According to r2SCAN+D3(BJ), ordered BiSbSe₀.₅Te₂.₅ [Cm, No. 8] has a calculated band gap of 0.2 eV.

According to GW (G0W0@PBEsol), BeTe [F-43m] has a calculated band gap of 2.8 eV. As measured, BeTe (F-43m) has a band gap of 2.8 eV (indirect).

According to GW (G0W0@PBE), tetragonal strontium carbide [I4/mmm, No. 139] has a calculated band gap of 3.5 eV.

At the HSE06 level, stishovite (SiO2) [P42/mnm] shows a calculated band gap of 7.7 eV. Experimentally, it has an optical gap of 8.75 eV (single crystal, 290 K, optical absorption threshold).

At the LAK level, molybdenum dioxide [Pnnm, No. 58] (on the lattice of MnO2) shows a calculated band gap of 0.0 eV.

At the HSE06 level, aluminum chloride [C2/m, No. 12] (-2% biaxial strain in the (001) plane) shows a calculated band gap of 6.6 eV.

At the GW (G0W0@LDA) level, ordered Zr₀.₅Ti₀.₅O₂ [Cmmm, No. 65] shows a calculated band gap of 3.7 eV. As measured, Zr0.5Ti0.5O2 (alloy, Pbcn) has a band gap of 3.65 eV (diffuse reflectance at room temperature).

According to PW91, Cd₃F₈Sr [Pm3̄m, No. 221] (at 8 GPa) has a calculated band gap of 3.7 eV.

According to HSE06, Pb3HfTi2O9 [P4/mmm] (remark: doubtful: the step to a band edge, which was taken from another method's bands, may not hold here) has a calculated band gap of 3.0 eV.

According to PBEsol, scandium aluminate [Cm, No. 8] (-1.6% uniaxial strain along [100]) has a calculated band gap of 3.3 eV.

According to PBEsol, AgAl₆Hf₄Zn [C2/m, No. 12] (+3% shear strain between [010] and [100]) has a calculated band gap of 0.0 eV.

According to r2SCAN, CdSbSnBr [Pmmn] (+1.5% uniaxial strain along [010]) has a calculated band gap of 0.0 eV.

According to HSE06@PBE, a freestanding sheet of cadmium iodide (+3% biaxial strain in its plane) has a calculated band gap of 3.5 eV.

According to PBE, chalcopyrite copper gallium diselenide (at 6 GPa) has a calculated band gap of 0.4 eV. When CuGaSe2 (chalcopyrite, I-42d) at ambient pressure is measured, the band gap is 1.68 eV.

According to LDA, Ge₂Hg₃K₂S₈ [C2, No. 5] has a calculated band gap of 1.3 eV. When Ge2Hg3K2S8 (C2) is measured, the band gap is 2.7 eV.

At the rev-vdW-DF2 level, β-zirconium shows a calculated band gap of 0.0 eV. As measured, Zr (Im-3m) has a band gap of 0 eV (β (bcc), metallic, no gap).

According to r2SCAN, C₂MoSi [P3m1, No. 156] (+3% uniaxial strain along [0001]) has a calculated band gap of 0.0 eV.

At the TPSS level, ordered Ta₀.₅Nb₀.₅VO₅ [Amm2, No. 38] (+1% biaxial strain in the (001) plane) shows a calculated band gap of 1.6 eV.

According to PBE+D3(BJ), PbSi7C8 [P3m1] (-1% uniaxial strain along [0001]) (remark: doubtful: the gap is so narrow that the bands may be crossed or inverted) has a calculated band gap of 0.0 eV.

According to PBE+D3(BJ), Sb₁₆Te₃ [R3̄m, No. 166] has a calculated band gap of 0.0 eV.

At the HSE06@PBE level, willemite-II silicon nitride shows a calculated band gap of 5.6 eV. As measured, Si3N4 (γ, spinel, Fd-3m) has a band gap of 5.05 eV (direct).

According to r2SCAN+SOC, WCrGe2Si2 [Amm2] (+3% biaxial strain in the (001) plane) has a calculated band gap of 0.0 eV.

At the PBE level, GeHfO₄ [Cmmm, No. 65] shows a calculated band gap of 1.4 eV.

According to vdW-DF-cx, La₂O₅Re [I4/m, No. 87] (-1.5% uniaxial strain along [110]) has a calculated band gap of 1.0 eV.

At the PBEsol level, 2H-SiC [P63mc] (+2% biaxial strain in the (0001) plane) shows a calculated band gap of 2.3 eV. Measurements on unstrained SiC (2H, P63mc) find a band gap of 3.2 eV.

At the HSE06@PBE level, monoclinic silver(II) oxide (+1.6% biaxial strain in the (001) plane, other dimensions held) (remark: doubtful: the step to a band edge, which was taken from another method's bands, may not hold here) shows a calculated band gap of 0.6 eV. As measured, unstrained AgO (monoclinic, P21/c) has a band gap of 0.7 eV.

According to r2SCAN+rVV10, Al₃P₂Sb [P3m1, No. 156] (on the lattice of Ga3P2Sb) has a calculated band gap of 0.6 eV.

At the revPBE level, MoN₄Ti₂Zr [R3m, No. 160] (at 3 GPa) shows a calculated band gap of 0.0 eV.

At the HSE03 level, BiKO₆Sn₂ [P4/mmm, No. 123] shows a calculated band gap of 3.1 eV.

At the PBE level, spinel sodium tungstate (-4.5% uniaxial strain along [111]) shows a calculated band gap of 5.1 eV.

At the PBE0 level, Ca₂F₆Sr [I4/mmm, No. 139] (-1% biaxial strain in the (001) plane) shows a calculated band gap of 9.7 eV.

According to PBEsol, ordered AlAs₀.₇₅Sb₀.₂₅ [Cm, No. 8] has a calculated band gap of 0.9 eV.